TiO<sub>2</sub>-II
functional: PET-MAD-S 1.6 (machine-learned potential)
volume per atom: 10 Å³/atom
lab value: TiO2 (P42/mnm): volume = 10.41 Å³/atom (diffraction)

Sr<sub>2</sub>CuZnO<sub>4</sub> (P4/mmm, #123)
functional: SevenNet-l3i5 (machine-learned potential)
E<sub>f</sub>: -1.8 eV per atom

Cd<sub>4</sub>MnSe<sub>2</sub>Te<sub>3</sub> (Imm2, #44)
functional: HSE06
remark: not the ground state
calculated band gap: 1.3 eV

ordered Ge<sub>0.125</sub>Si<sub>0.875</sub>C (F-43m, #216), with the lattice vectors of SnSi<sub>7</sub>C<sub>8</sub>
functional: HSE12
calculated E<sub>g</sub>^dir: 2.602 eV